## clausthalite (PbSe)
revTPSS results
G_Hill: 28.38 GPa
E_Hill: 72.19 GPa
stiffness matrix element C11: 135.4 GPa
stiffness matrix element C12: 11.38 GPa
stiffness matrix element C44: 15.79 GPa
experiment: shear modulus = 26.2 GPa (isotropic average of measured elastic constants), Young's modulus = 65.2 GPa (300 K, ultrasonic pulse-echo), C11 = 123.7 GPa (rock salt, 298 K), C12 = 19.3 GPa (300 K), C44 = 16 GPa (cubic)

## orthorhombic MnFePdNi (space group Cmmm, #65), under 1.5 GPa
r²SCAN results
magnetization M: 1.60 μB per atom